DFT results

formula & space group & system & measured & method & remark & result \\
\hline
magnesium titanium boride (MgTi3B8) & P6/mmm, #191 & - & - & DFT (PBEsol) & - & elastic Debye temperature 1206 K \\
lanthanum monotelluride & P6_3/mmc, #194 & - & - & LDA (VWN) & doubtful & mean Fermi velocity 3.652 10⁵ m/s \\
zinc-blende ZnTe & - & under 1.5 GPa & ZnTe (F-43m) at ambient pressure: volume = 28.08 Å³/atom (diffraction) & SevenNet-l3i5+D3(BJ) (machine-learned potential) & - & volume 27.5 Å³ per atom \\
aluminium hydride & R-3c, #167 & - & optical gap = 3.72 eV (powder, UV-vis diffuse reflectance absorption edge) & PBE0 & - & calculated band gap 4.44 eV \\